Simulation summary

δ-AuSn (P63/mmc), -1% uniaxial strain along [11-20] by DFT (r2SCAN) => DOS near E_F (about ±0.2 eV) 0.311 states/eV per atom, mean Fermi speed 11.88 10⁵ m/s, E_strained − E_unstrained 0.059 meV per atom, uniaxial stress σ (positive in tension) -0.232 GPa
Pb2ZrTiO6 (lead zirconate titanate 50/50) (P4mm, tetragonal) by DFT (PBEsol) => unit-cell edge length a 5.628 Å, lattice parameter c 4.273 Å, density ρ 7.967 g/cm^3, mean nearest-neighbour (NN) spacing 2.035 Å
Zr2S3Te (P3m1, trigonal) by DFT (LDA) => DOS near E_F (about ±0.2 eV) 0.434 states/eV per atom
Si3As4 (P-43m, cubic), at the lattice parameters of Ge3As4 by DFT (LDA) => calculated band gap 0.5 eV
WHfS2Se2 (Pm) by PBE+D3(BJ) => E_f -0.9 eV atom⁻¹
In2Te5 (diindium pentatelluride) (I4/m, tetragonal) by DFT (PBEsol) => density ρ 6.195 g/cm^3, mean nearest-neighbour (NN) spacing 2.856 Å, unit-cell edge length a 7.987 Å, lattice parameter c 7.292 Å, average of the 4 shortest interatomic distances from the In site 2.829 Å
stishovite (silicon(IV) oxide) by DFT (PBE) => calculated band gap 5.1 eV; vs experimental value: optical gap = 8.75 eV (single crystal, 290 K, optical absorption threshold)
HfSnS2Se2 (P3m1), -2.25% uniaxial strain along [11-20], other dimensions held by rVV10 => E_strained − E_unstrained 4.706 meV per atom, uniaxial stress σ (positive in tension) -2.751 GPa